{"formula": "GeHg2Se4", "sg": "I-4", "xc": "G₀W₀@r2SCAN", "lowest direct Eg^QP (G0W0 from r2SCAN) [eV]": 1.35, "direct QP gap minus fundamental QP gap (G_0W_0 from r2SCAN) [eV]": 0.00, "expt.": "band gap 1.17 eV (low-temperature tetragonal)"}
{"formula": "iron germanium telluride", "sg": "P6_3/mmc", "xc": "r2SCAN+rVV10", "maximum on-site magnetic moment [Bohr magnetons]": 2.77, "spontaneous magnetization [T]": 0.69, "Fermi-level spin polarization magnitude [%]": 36, "FM stabilisation energy against the most favourable competing order [meV per magnetic atom]": 6, "expt.": "ordered moment 1.625 μB (for Fe, saturation moment per Fe at 0 K), saturation moment per atom 0.7391 μB (2 K, vibrating-sample magnetometry)"}
{"formula": "Au2La", "sg": "P-62m", "xc": "r2SCAN meta-GGA", "magnetization M [μB per atom]": 0.0}
{"formula": "Sc2PdIn", "sg": "Fm-3m", "xc": "DFT (PBE)", "magnetization M [μB per atom]": 0.0}
{"formula": "Mn2N2Ra", "sg": "I4/mmm", "xc": "r2SCAN meta-GGA", "computed bandgap energy [eV]": 0.6}
{"formula": "gamma-P3N5", "sg": "Imm2", "xc": "DFT (PBE)", "volume [Å³ per atom]": 10, "expt.": "volume 9.25 Å³/atom (diffraction)"}
{"formula": "PrRh2B2", "sg": "Fddd", "xc": "DFT (PBE)", "volume [Å³ per atom]": 15}
{"formula": "InY3", "sg": "P6_3/mmc", "xc": "r2SCAN meta-GGA", "maximum on-site magnetic moment [Bohr magnetons]": 0.38, "spontaneous magnetization [T]": 0.18, "Fermi-level spin polarization magnitude [%]": 63, "FM stabilisation energy against the most favourable competing order [meV per magnetic atom]": 11}
{"formula": "Ca2ZrCu4", "sg": "R-3m", "xc": "DFT (PBEsol)", "ω_log [meV]": 8.7, "defect-free London length λL [nm]": 63, "clean-limit coherence length [nm]": 995, "product λ⟨ω²⟩ of EPC constant and mean square phonon frequency [meV²]": 79}
{"formula": "Mg2ZnBeTe4", "sg": "I-4", "xc": "r2SCAN+rVV10", "crystallographic density Dx [g cm⁻³]": 4.53, "ΔE vs. competing phases [meV/atom]": 28, "cohesive energy [eV per atom]": 3.14}
{"formula": "B2BiEuO6", "sg": "R-3", "xc": "r2SCAN+rVV10", "volume [Å³ per atom]": 13}
{"formula": "MnOsRuSb", "sg": "F-43m", "xc": "r2SCAN meta-GGA", "crystallographic density Dx [g cm⁻³]": 12.88, "ΔE vs. competing phases [meV/atom]": 154, "cohesive energy [eV per atom]": 5.07, "density of states at the Fermi level [per eV per atom]": 0.37}
{"formula": "KS2Sm", "sg": "R-3m", "xc": "HSE06 hybrid DFT", "remark": "4f levels left out", "computed smallest valence-to-conduction band separation at the same k-point [eV]": 3.71}
{"formula": "senarmontite (diantimony trioxide)", "xc": "G0W0 with the Bethe-Salpeter equation (from r2SCAN)", "lowest direct exciton energy (G0W0+BSE) [eV]": 4.72, "computed exciton binding energy Eb accounted for in the optical band gap [eV]": 0.58}
{"formula": "CCaLi2", "sg": "Fm-3m", "xc": "r2SCAN+rVV10", "E_f [eV per atom]": 0.5}
{"formula": "Ca2Co3Ge5", "sg": "Ibam", "xc": "r2SCAN meta-GGA", "crystallographic density Dx [g cm⁻³]": 6.32, "ΔE vs. competing phases [meV/atom]": 31, "cohesive energy [eV per atom]": 4.13, "density of states at the Fermi level [per eV per atom]": 0.34}
{"formula": "Mn2Sb2Sr", "sg": "P-3m1", "xc": "r2SCAN+rVV10", "magnetization M [μB per atom]": 0.0}
{"formula": "GdBO3", "sg": "Pm-3m", "xc": "r2SCAN meta-GGA", "magnetization M [μB per atom]": 0.0, "expt.": "GdBO3 (C2/c): saturation moment per atom 1.32 μB (powder, 2 K, magnetisation saturated in 9 T)"}
{"formula": "LiClO4·H2O", "sg": "P1", "xc": "G0W0 with the Bethe-Salpeter equation (from r2SCAN)", "remark": "estimated for the indirect exciton, with the direct one at 8.14 eV", "computed optical gap E_opt from G_0W_0 plus the Bethe-Salpeter equation [eV]": 7.81}
{"formula": "NiS2Ti", "sg": "P3m1", "xc": "DFT (PBEsol)", "volume [Å³ per atom]": 15}
{"formula": "URe2Si2", "sg": "I4/mmm", "xc": "r2SCAN meta-GGA", "computed bandgap energy [eV]": 0.0}
{"formula": "PdS5Ta2", "sg": "C2/m", "xc": "DFT (PBE)", "magnetization M [μB per atom]": 0.0}
{"formula": "K3RbS2", "sg": "R3m", "xc": "GW (G₀W₀@r2SCAN)", "computed bandgap energy [eV]": 4.1}
{"formula": "Fe2IrO8Tc", "sg": "P2", "xc": "HSE06 hybrid DFT", "maximum on-site magnetic moment [Bohr magnetons]": 3.91, "spontaneous magnetization [T]": 0.00, "FM stabilisation energy against the most favourable competing order [meV per magnetic atom]": -95}